First-principles data

Ga6Fe6Y [Immm, orthorhombic] by r2SCAN => magnetisation μ_0M 0.83 T, spin polarization at E_F 46 %; vs experiment: Ga6Fe6Y (alloy, I4/mmm): saturation moment per atom 0.6615 μB (magnetization)
IrCoHf [Imma, orthorhombic] by r2SCAN => magnetisation μ_0M 0.46 T, spin polarization at E_F -19 %
TiCrPtO6 [P42nm, tetragonal] by r2SCAN => magnetisation μ_0M 0.25 T, spin polarization at E_F 100 %
U2LiRb2S6 [C2/m, monoclinic] by r2SCAN+rVV10 => magnetisation μ_0M 0.11 T
CdRh4Gd [F-43m, cubic] by r2SCAN => magnetisation μ_0M 0.80 T, spin polarization at E_F 20 %
Co10Mn4CrSi5 [R-3m, rhombohedral] by r2SCAN => magnetisation μ_0M 1.28 T, spin polarization at E_F 100 %
IrRuFeGe [F-43m, cubic] by r2SCAN => magnetisation μ_0M 0.99 T, spin polarization at E_F -62 %
IrLa4Te3 [P2/c, monoclinic] by r2SCAN+rVV10 => magnetisation μ_0M 0.039 T, spin polarization at E_F -44 %
BiLa3N [P63/mmc, hexagonal] by r2SCAN+rVV10 => magnetisation μ_0M 0.049 T, spin polarization at E_F -36 %
VZrAmEuO6 [Cm, monoclinic] by r2SCAN+U => magnetisation μ_0M 1.37 T, spin polarization at E_F 100 %
CuPt2Ni [R-3m, rhombohedral] by r2SCAN => magnetisation μ_0M 0.28 T, spin polarization at E_F -47 %
Ir2VNbCa [I-4m2, tetragonal] by r2SCAN => magnetisation μ_0M 0.027 T, spin polarization at E_F 32 %
IrCe3I3 [I4132, cubic] by r2SCAN+rVV10 => magnetisation μ_0M 0.072 T, spin polarization at E_F -9 %
In3UBr7 [P1] by r2SCAN+U => magnetisation μ_0M 0.059 T
AgCo6La12 [Im-3, cubic] by r2SCAN => magnetisation μ_0M 0.015 T, spin polarization at E_F -3 %
PuNiBa2O6 [Fm-3m, cubic] by r2SCAN+U => magnetisation μ_0M 0.33 T
Zn3Fe [P4/mmm, tetragonal] by r2SCAN => magnetisation μ_0M 0.58 T, spin polarization at E_F -26 %
FePd2 [P-3m1] by r2SCAN => magnetisation μ_0M 1.04 T, spin polarization at E_F -62 %
PaCs5F9 [Cmc21, orthorhombic] by r2SCAN => magnetisation μ_0M 0.034 T
Zn2Fe6B [Fm-3m, cubic] by r2SCAN => magnetisation μ_0M 1.62 T, spin polarization at E_F 17 %
ordered La3Sn0.5Ge0.5 [P4/mmm, tetragonal] by r2SCAN => magnetisation μ_0M 0.022 T, spin polarization at E_F -3 %
Cu3P2O8 [P21/c, monoclinic] by r2SCAN+U => magnetisation μ_0M 0.085 T
Al3FeV12 [Pmmm, orthorhombic] by r2SCAN => magnetisation μ_0M 0.12 T, spin polarization at E_F -7 %
AmTiSi3O9 [P-6c2] by r2SCAN+U => magnetisation μ_0M 0.45 T, spin polarization at E_F 100 %
Rb2YbCuCl6 [Fm-3m] by r2SCAN+rVV10 => magnetisation μ_0M 0.045 T, spin polarization at E_F -100 %
Ir2RuNi [P4/mmm, tetragonal] by r2SCAN => magnetisation μ_0M 0.16 T, spin polarization at E_F -24 %
BaLa5Zn6 [Cmmm] by r2SCAN => magnetisation μ_0M 0.009 T, spin polarization at E_F 5 %
FeZn13 [C2/m] by r2SCAN => magnetisation μ_0M 0.087 T, spin polarization at E_F -6 %
Ni2Fe7 [P-3m1, trigonal] by r2SCAN => magnetisation μ_0M 2.38 T, spin polarization at E_F -52 %
Cu2Pt3Rh [P4/mmm, tetragonal] by r2SCAN => magnetisation μ_0M 0.24 T, spin polarization at E_F -6 %
KNpTeSe [R3m] by r2SCAN+rVV10 => magnetisation μ_0M 0.35 T
Sr2Cu3O4Br2 [I4/mmm] by r2SCAN+U => magnetisation μ_0M 0.058 T